Compound; Symmetry; System; Theory; Remark; Result; observed
ZrHf2W intermetallic; P4/mmm; -; HISS; -; calculated band gap 0.00 eV; -
copper chromium diselenide; R3m; -; PBEsol+SOC; -; net moment 0.75 μB per atom; -
tin platinum sulfide SnPt2S6; C2/m; -; HSE06+D3(BJ); -; calculated band gap 1.67 eV; -
As5 In6 Sb1; Cm; -; DFT-PBEsol; -; lowest optical phonon at the zone centre (negative if imaginary) 32.80 cm⁻¹; -
HfMoS4; C2/c; -; r2SCAN+rVV10; -; volume 20.1 Å³ per atom; -
Cd2Pb2STe3; P3m1; -; DFT (LDA); -; calculated band gap 1.05 eV; -
Be1 Bi4 Si2 Zn1; I-4; -; DFT-PBEsol; -; "shear modulus (Hill average) 25.18 GPa; Young's modulus (Hill average) 64.39 GPa; elastic constant C11 71.06 GPa; elastic constant C12 37.19 GPa; elastic constant C13 36.73 GPa; elastic constant C33 72.65 GPa"; -
BaYAu2; P4/mmm; -; DFT-PBEsol; -; calculated band gap 0.00 eV; -
BaNaMg2In2 intermetallic; P-3m1; keeping the BaCaMg2In2 lattice; DFT-r2SCAN; -; "mean distance to the nearest neighbour 3.155 Å; mean distance from the Na site to its 12 nearest neighbours 3.342 Å"; -
Y2AlSi2; Immm; +1% biaxial strain in the (001) plane; PET-OMAD-S (machine-learned potential); -; "energy relative to the unstrained cell 2.181 meV/atom; mean in-plane stress, positive in tension 1.729 GPa"; -
CaYIrRh3; R3m; +3.6% shear strain between [0001] and [1-100]; mBEEF; -; "density of states within about 0.2 eV of the Fermi level 0.772 states/eV per atom; energy relative to the unstrained cell 4.067 meV/atom; shear stress 2.022 GPa"; -
Nb7Pt intermetallic; P4/mmm; -; DFT-r2SCAN; -; volume 17.6 Å³ per atom; -
Br1 Ca2 Sb1; P4/mmm; -; AM05; -; volume 30.2 Å³ per atom; -
Ti2NbMo3 intermetallic; Pm; -; r2SCAN+rVV10; -; density of states within about 0.4 eV of the Fermi level 0.862 states/eV per atom; -
TiTaMoRh; F-43m; -; HSEsol; -; mean Fermi velocity 3.492 10⁵ m/s; -
Ge1 Na1 Sb1; P63mc; -; PET-OMat-S (machine-learned potential); without LO-TO splitting; top optical phonon 218 cm⁻¹; -
Pt1 S4 Se2 Sn1 Zr1; Cm; -; SCAN; doubtful; hole mass (harmonic mean over directions) 0.466 m_e; -
2H-WS2; P63/mmc; -; HSE06+D3; -; volume 17.9 Å³ per atom; volume = 17.68 Å³/atom (diffraction)
calcium monotelluride; P63/mmc; uniaxially strained by +1.5% along [1-100]; DFT (LDA); -; "energy relative to the unstrained cell 1.159 meV/atom; uniaxial stress, positive in tension 0.839 GPa"; -
manganese platinum hydride MnPtH6; R-3; -; DFT-r2SCAN; -; net moment 0.00 μB per atom; -
barium calcium sulfide Ba3CaS4; Cmmm; -; DFT-PBEsol; -; volume 29.4 Å³ per atom; -
lithium copper silicide LiCu2Si; Fm-3m; under 5 GPa; DFT-r2SCAN; -; "density of states within about 0.2 eV of the Fermi level 0.208 states/eV per atom; mean Fermi velocity 11.20 10⁵ m/s"; -
Sb2O3; Fdd2; -; DSH; -; calculated band gap 5.33 eV; Sb2O3 (senarmontite, Fd-3m): band gap = 4.2 eV
Al1 Ba3 In3 Pt3 Zn2; Cm; -; PET-OMat-S (machine-learned potential); -; volume 27.3 Å³ per atom; -
CuNi5B6; Cm; -; DFT (LDA); -; density of states within about 0.4 eV of the Fermi level 0.267 states/eV per atom; -
ScCo2Sn; Fm-3m; +1.5% biaxial strain in the (001) plane; r2SCAN+rVV10; -; volume 14.9 Å³ per atom; unstrained ScCo2Sn (Fm-3m): volume = 14.81 Å³/atom (diffraction)
Ta2MnVPt4 intermetallic; Cmmm; -; AM05; -; "density of states within about 0.2 eV of the Fermi level 0.698 states/eV per atom; spin polarisation near the Fermi level 5.16 %; largest spin moment on one atom 2.792 μB"; -
barium selenite; P21/m; -; DFT-r2SCAN; -; bulk modulus 51 GPa; -
cesium potassium rubidium fluoride CsK2Rb2F5; C2/m; [001] axis strained by -3%, remaining dimensions unchanged; DFT-r2SCAN; -; calculated smallest direct gap 6.668 eV; -
SrSiO3; Pm-3m; -; DFT-HSE06; -; calculated smallest direct gap 5.532 eV; -
copper aluminum tin telluride CuAlSnTe4; I-4; -; DD-RSH-CAM; -; calculated band gap 1.03 eV; -
Hf4BN; Cmmm; -; LDA (VWN); -; density of states within about 0.2 eV of the Fermi level 0.605 states/eV per atom; -